At the DFT-PBE level, a nanosheet of PtPdSe₂S₂ (uniaxial strain of +2.25% parallel to the shortest primitive vector, no Poisson relaxation) shows an energy relative to the unstrained cell of 3.926 meV/atom and a uniaxial stress, positive in tension of 1.156 N/m. According to DFT (LDA), Sc₂S₂Se (I4̄m2, no. 119) (at 6 gigapascals) has a lattice constant a of 3.664 Å, a lattice constant c of 15.81 Å, a density of 3.644 g/cm³, a mean distance to the nearest neighbour of 2.426 Å, a shortest distance from Se to its first shell of neighbours of 2.591 Å and a longest distance from Se to its first shell of neighbours of 2.591 Å. According to PBE+U, ZnMnOTe (P3m1, no. 156) has a density of states within about 0.2 eV of the Fermi level of 0.085 states/eV per atom, a spin polarisation near the Fermi level of 41.21 % and a largest spin moment on one atom of 4.491 μB. At the MACE-MPA-0 (machine-learned potential) level, AgSrAs (P6₃/mmc, no. 194) shows a volume of 25 Å³ per atom. Experimentally, it has a volume of 24.55 Å³/atom (diffraction). At the PET-OMat-S (machine-learned potential) level, AgIn₂Sr (P4/mmm, no. 123) (uniaxial strain ∥ [100]: +3%) shows a lowest optical phonon at the zone centre (negative if imaginary) of 62.19 cm⁻¹. At the revPBE level, VTaC₂ (P6̄, no. 174) (at the lattice parameters of TaNbC₂) shows a density of states within about 0.4 eV of the Fermi level of 0.609 states/eV per atom. According to PET-MAD-S 1.6 (machine-learned potential), Sc₂LaS₄Cl (P4/mmm, no. 123) has a formation energy of -2.2 eV per atom. At the DFT-PBE level, Mg₄SiGe (P4/mmm, no. 123) (uniaxial strain ∥ [100]: -1.5%) (remark: without LO-TO splitting) shows a highest zone-center phonon frequency of 316 cm⁻¹. According to DFT-PBE, Co3PdGeSi3 (Pm) has a density of states within about 0.2 eV of the Fermi level of 0.347 states/eV per atom. According to DFT-r2SCAN, ZrHfN₂ (P3̄m1, no. 164) (at the lattice parameters of HfMoN₂) has a mean distance from the Zr site to its 6 nearest neighbours of 2.286 Å. At the DFT-PBE level, Fe₂YLaO₆ (R32, no. 155) shows a volume of 11 Å³ per atom. At the DFT (LDA) level, TiSi₂C₃ (I4̄m2, no. 119) (-1% (001) biaxial strain) shows a volume of 11 Å³ per atom.